DFT results

Within GGA-PBE, V_Ta× in a sheet of TaWSe₄ (36-atom simulation cell) is found to have a work function of 5.26 eV.

The (100) surface of Ta2NbC3 in C2/m (13.3 Å film) was studied in PW91, where its work function equals 3.40 eV.

A sheet of 2H-TaS2 in P63/mmc (4 layers) was studied in r²SCAN, where its work function equals 6.09 eV. Experimentally, TaS2 (P63/mmc) has a work function of 5.6 eV.

Within GGA-PBEsol, the face-centered cubic Au (111) surface (film thickness 7.1 Å) (remark: doubtful) is found to have a work function of 5.37 eV. As measured, the (111) surface of Au (Fm-3m) has a work function of 5.3 eV (single crystal, (111) face).

Within GGA-PBEsol, a sheet of Y8Cl7F (remark: doubtful) is found to have a work function of 4.65 eV.

Within WC, the Pt₂Si (010) surface in Pnma, orthorhombic (film thickness 3.6 Å) is found to have a work function of 5.17 eV. As measured, Pt2Si (I4/mmm) has a work function of 5.6 eV.

the CrB-type CaSi (001) surface (film thickness 7.7 Å) was studied in GGA-PBEsol, where its work function equals 3.48 eV.

A (001) surface slab of CoPtNi (t_film ≈ 13 Å, surface ∥ parent {0001}_hex, Au replacing the outermost Pt) was studied in GGA-PBE, where its work function equals 5.05 eV.

A (111)-oriented surface of purple plague (AuAl₂) in Fm3̄m, cubic (film thickness 3.5 Å) was studied in r²SCAN (remark: doubtful: the k-mesh, or the interpolation on it, may be too coarse), where its work function equals 4.15 eV.

A (001) surface slab of LuS (thickness ~11 Å, Zr replacing the outermost Lu atoms) was studied in r²SCAN, where its work function equals 3.22 eV.

Within GGA-PBE, a (010) surface slab of ZrNi (thickness ~10 Å, Hf replacing the outermost Zr atoms) is found to have a work function of 3.88 eV.

A (111) surface slab of W (thickness: approx. 7 Å) was studied in DFT-LDA, where its work function equals 4.56 eV.

Within GGA-PBE, the (100) surface of marcasite-type RuAs2 in Pnnm (5.4 Å film) is found to have a work function of 4.78 eV.

The (100) surface of Hf4N3 in I4/mmm (4.5 Å film) was studied in GGA-PBEsol, where its work function equals 2.36 eV.

the TaW₂Si₆ (001) surface in Fmmm, orthorhombic (film thickness 13.8 Å) was studied in GGA-PBE, where its work function equals 4.38 eV.

Within GGA-PBE, the MnNiP (010) surface in Pnma, orthorhombic (film thickness 3.4 Å) is found to have a work function of 4.33 eV.